{"formula": "Nb4S3Se5", "sg": "P3m1", "xc": "GFN1-xTB (tight binding)", "remark": "doubtful: the average over energy may be far from the value at the Fermi level itself, and can even change the other way", "DOS within ~0.4 eV of E_F [states/eV per atom]": 1.042}
{"formula": "orthorhombic Sc₆InN₇", "sg": "Immm, No. 71", "case": "+4.5% shear strain between [100] and [001]", "xc": "LDA", "remark": "doubtful: the gap is so narrow that the bands may be inverted", "directionally averaged hole effective mass (harmonic mean) [m₀]": 0.472}
{"formula": "hexagonal Ni₃Sb", "sg": "P6₃/mmc, No. 194", "xc": "PBEsol", "DOS within ~0.2 eV of E_F [states/eV per atom]": 0.775}
{"formula": "hexagonal LiCu₅", "sg": "P6/mmm, No. 191", "xc": "PBE", "DOS within ~0.2 eV of E_F [states/eV per atom]": 0.304}
{"formula": "SnSiO4", "sg": "Cmmm", "case": "-1.5% biaxial strain in the (001) plane", "xc": "PBE", "volume [Å^3/atom]": 10}
{"formula": "W2MoSnS8", "sg": "P-6m2", "xc": "PBE+D3(BJ)", "volume [Å^3/atom]": 18}
{"formula": "CuAu-I ordered InGaAs₂", "sg": "P4̄m2, No. 115", "xc": "vdW-DF2", "compression modulus [GPa]": 39}
{"formula": "trigonal ZrSi₃C₄", "sg": "P3m1, No. 156", "xc": "PBE0@PBE", "calculated electronic band gap [eV]": 1.7}
{"formula": "trigonal TiVS₄", "sg": "P3̄m1, No. 164", "case": "-1.6% biaxial strain in the (0001) plane", "xc": "PBE+D3(BJ)", "a-axis length [Å]": 3.207, "length of lattice vector c [Å]": 11.18, "crystallographic density D_x [g cm⁻³]": 3.786, "mean nearest-neighbour distance [Å]": 2.363, "d_min(Ti–first shell) [Å]": 2.379, "distance from titanium to the furthest atom in its first coordination sphere [Å]": 2.379}
{"formula": "GaAlP2", "sg": "P-4m2", "case": "at 1.5 GPa", "xc": "GFN1-xTB (tight binding)", "volume [Å^3/atom]": 21}
{"formula": "orthorhombic Mg₃SeTe₂", "sg": "Imm2, No. 44", "case": "+2.25% biaxial strain in the (010) plane", "xc": "PBEsol", "remark": "without LO-TO splitting", "highest optical phonon frequency at Γ [cm-1]": 274}
{"formula": "MnTe", "sg": "P63/mmc", "xc": "PBEsol", "a-axis length [Å]": 3.989, "length of lattice vector c [Å]": 6.239, "crystallographic density D_x [g cm⁻³]": 7.050, "mean nearest-neighbour distance [Å]": 2.782, "d_min(Mn–first shell) [Å]": 2.782, "distance from manganese to the furthest atom in its first coordination sphere [Å]": 3.119, "expt.": "a = 4.132, c = 6.712 Å (NiAs type), density 6 g/cm³ (hexagonal, 298 K)"}
{"formula": "cubic yttrium platinum antimonide (YPtSb)", "sg": "F4̄3m, No. 216", "case": "+1% biaxial strain in the (001) plane", "xc": "r2SCAN+SOC", "remark": "without LO-TO splitting", "highest optical phonon frequency at Γ [cm-1]": 186}
{"formula": "HfSnO4", "sg": "Cmmm", "case": "+1.2% uniaxial strain along [001]", "xc": "PBEsol", "volume [Å^3/atom]": 12}
{"formula": "monoclinic Ga₃AlN₄", "sg": "Cm, No. 8", "case": "-3% biaxial strain in the (010) plane, other dimensions held", "xc": "SevenNet-l3i5 (machine-learned potential)", "strain-induced change in total energy [meV/atom]": 28.55, "average in-plane stress (σ_xx + σ_yy)/2 (tensile > 0) [GPa]": -14.17}
{"formula": "tungsten ditelluride (WTe₂)", "case": "2D slab, +1% biaxial strain in its plane", "xc": "PBEsol", "EA [eV]": 3.7}
{"formula": "zinc silicate phase II", "case": "+0.75% biaxial strain in the (001) plane", "xc": "r²SCAN", "a-axis length [Å]": 7.077, "length of lattice vector c [Å]": 6.386, "crystallographic density D_x [g cm⁻³]": 4.628, "mean nearest-neighbour distance [Å]": 1.734, "d_min(Si–first shell) [Å]": 1.640, "distance from silicon to the furthest atom in its first coordination sphere [Å]": 1.640, "expt.": "unstrained Zn2SiO4 (I-42d): a = 7.007, c = 6.464 Å (diffraction structure refinement); unstrained Zn2SiO4 (rhombohedral, R-3): density 4.2 g/cm³"}
{"formula": "cubic Hf₄C₃N", "sg": "Pm3̄m, No. 221", "xc": "PBE", "compression modulus [GPa]": 250}
{"formula": "rhombohedral Cs₃RbLi₂In₂Br₁₂", "sg": "R3m, No. 160", "xc": "PET-MAD-S 1.6 (machine-learned potential)", "ΔE_f [eV per atom]": -1.7}
{"formula": "tetragonal Zn₂STe", "sg": "P4̄m2, No. 115", "case": "-3% biaxial strain in the (001) plane, other dimensions held", "xc": "GW (G₀W₀@PBE)", "calculated electronic band gap [eV]": 1.7, "expt.": "unstrained ZnS0.5Te0.5 (alloy): band gap 2.36 eV"}
{"formula": "trigonal InGaAlAs₃", "sg": "P3m1, No. 156", "xc": "optB88-vdW", "volume [Å^3/atom]": 26}
{"formula": "rhombohedral GaAl₄P₅", "sg": "R3m, No. 160", "xc": "PBEsol", "directionally averaged hole effective mass (harmonic mean) [m₀]": 0.316, "G_VRH [GPa]": 46.98, "VRH Young's modulus [GPa]": 119.3, "elastic stiffness coefficient c11 [GPa]": 158.2, "elastic stiffness coefficient c12 [GPa]": 55.49}
{"formula": "tetragonal Sn₂CGe", "sg": "P4̄m2, No. 115", "xc": "PET-OMat-S (machine-learned potential)", "ΔE_f [eV per atom]": 0.6}
{"formula": "Au2AgSn", "sg": "P-6m2", "case": "on the lattice of Au2CuSn", "xc": "PBEsol", "calculated electronic band gap [eV]": 0.0}